[PBEsol] rock-salt CdS (Fm-3m, no. 225), ε = +4.5% along [001], all other strain components zero (remark: without LO-TO splitting): top optical phonon = 146 cm-1; vs experiment: CdS (F-43m): highest zone-centre phonon 246 cm⁻¹ (film, 4.1 nm, 100 K, in situ resonant Raman)
[LDA] Rh3Al (Pm-3m): density of states within about 0.2 eV of the Fermi level = 0.936 states/eV per atom, mean Fermi velocity = 3.324 10⁵ m/s
[PBEsol] tetragonal calcium gold silicide (CaAuSi₃) (I4mm, no. 107) (remark: doubtful): Drude plasma energy (along c) = 3.014 eV, resistivity times mean free path, ρλ (along c) = 40.49 10⁻¹⁶ Ω m²
[r2SCAN] orthorhombic PdSbAs (Pmn2₁, no. 31), +1.6% biaxial strain parallel to (001): longest distance from Pd to its first shell of neighbours = 2.693 Å, strain normal to the (001) plane = -0.941 %
[PBEsol] tetragonal hafnium niobium carbide (HfNbC₂) (P4/mmm, no. 123): energy of formation = -0.84 eV/atom
[r2SCAN] cubic intermetallic CaCu₄Cd (F-43m, no. 216), constrained to the CaCu₄In lattice: mean distance to the nearest neighbour = 2.676 Å, mean distance from the Cd site to its 16 nearest neighbours = 3.011 Å
[HSE06] tetragonal intermetallic YCuMg₅ (P4/mmm, no. 123): volume = 23.1 Å³/atom
[rVV10] tetragonal NaLiCdSnTe₄ (I-4, no. 82) (remark: doubtful: the cell and its end members may not have kept one structure): energy of mixing from Na2CdSnTe4 and Li2CdSnTe4 in the I-4 structure = -2.079 meV/atom
[PBEsol] orthorhombic hafnium zirconium tantalum nitride (Hf₂ZrTaN₄) (Pmm2, no. 25): elastic Debye temperature = 540.5 K
[r2SCAN] tetragonal yttrium copper antimonide (YCu₆Sb) (P4/mmm, no. 123): volume = 15.2 Å³/atom
[r2SCAN] rhombohedral strontium bismuth zirconium oxide (SrBi₂ZrO₆) (R3, no. 146), at 2 GPa: change in volume = -2.865 %
[PET-OMat-S (machine-learned potential)] SrIr2In2 (I4/mmm): shear modulus (Hill average) = 24.44 GPa, Young's modulus (Hill average) = 67.56 GPa, elastic constant C11 = 135.1 GPa, elastic constant C12 = 53.22 GPa, elastic constant C13 = 88.18 GPa, elastic constant C33 = 152.5 GPa
[PBEsol] orthorhombic intermetallic BaMgAl₃ (F222, no. 22): density of states within about 0.4 eV of the Fermi level = 0.378 states/eV per atom
[LDA (VWN)] tetragonal intermetallic Sc₂PtAg (P4/mmm, no. 123): mean Fermi velocity = 4.820 10⁵ m/s
[PBEsol] HgSn2ZnTe4 (C2/m): volume = 27.6 Å³/atom
[HSE06] rhombohedral SnGeSi₃ (R3m, no. 160): theoretical smallest direct gap = 0.310 eV
[PBEsol on HSE06 bands + SOC] tetragonal gallium aluminum phosphide (Ga₃AlP₄) (P-4m2, no. 115) (remark: doubtful): hole mobility at 300 K (in the strained plane, on average) = 189.0 cm²/(V s), hole mobility at 300 K (normal to the strained plane) = 186.7 cm²/(V s)
[HSE06] monoclinic InPbI₂Br (Cm, no. 8), constrained to the InSnI₂Br lattice: theoretical smallest direct gap = 2.142 eV
[r2SCAN] CuAl2-type AgIn₂, -4.5% biaxial strain parallel to (110): density of states within about 0.2 eV of the Fermi level = 0.352 states/eV per atom, mean in-plane stress, positive in tension = -4.179 GPa
[PBEsol] Li2SnSe3 (Imm2) (remark: without LO-TO splitting): top optical phonon = 362 cm-1
[r²SCAN+rVV10] r-BN (R3m, no. 160), at 3 GPa: volume = 8.2 Å³/atom; vs experiment: BN (F-43m) at ambient pressure: volume 5.91 Å³/atom (diffraction)
[MACE-MPA-0 (machine-learned potential)] monoclinic TiMoGe₂Si₂ (C2, no. 5): bulk modulus = 158 GPa
[LDA] InAl4P2Sb3 (Cm): hole mass (harmonic mean over directions) = 0.329 m_e
[GFN1-xTB (tight binding)] anti-CdI2-type Ti₂O, under +4.5% shear between [11-20] and [1-100]: lowest optical phonon at the zone centre (negative if imaginary) = 154.7 cm⁻¹